Ag5CuSn2 in Pm was studied in DFT-r2SCAN, where its electronic DOS in a window of about ±0.2 eV centered on the Fermi energy equals 0.255 states/eV per atom. CaCN2 in R-3m was studied in DFT-PBEsol, where its softest optical mode frequency at q = 0 (negative if unstable) equals 249.7 cm-1, its average ε∞ equals 3.449, its mean long-wavelength refractive index equals 1.857 and its linear birefringence (e-ray index minus o-ray index) equals 0.511. TaNb2AsP2 in Cm (+2% [100] uniaxial strain) was studied in PET-OMat-S (machine-learned potential), where its V/N equals 16.8 Å^3/atom. Within DFT-PBEsol, CuCoOS in Cm is found to have a magnetization M of 0.00 μB per atom. Within rSCAN, A15 Ti3Ir (remark: doubtful: it includes the strain energy of another functional's geometry) is found to have a formation energy from the elements of -0.61 eV per atom. Within PBE+D3(BJ), B4N2PAs in Imm2 is found to have a V/N of 12.7 Å^3/atom. β-PbF2 was studied in DFT-PBE, where its V/N equals 17.9 Å^3/atom. As measured, it has a volume of 18.02 Å³/atom (diffraction). GeSi2N4 in Pm was studied in DFT (LDA), where its hole conductivity effective mass (directional harmonic mean) equals 1.094 m_0. La2ScInO6 in P2_1/c ((001) biaxial strain, ε = +2.4%) was studied in vdW-DF-C09, where its computed direct gap Eg,dir equals 4.146 eV. Within MS2, a 2D sheet of ZrTiP2Cl2 is found to have a computed direct gap Eg,dir of 1.909 eV. Sr2NbRuO6 in C2/m was studied in DFT-PBE, where its magnetization M equals 0.10 μB per atom. Within DFT-PBEsol, YSc2In2N5 in I4mm is found to have a V/N of 12.4 Å^3/atom.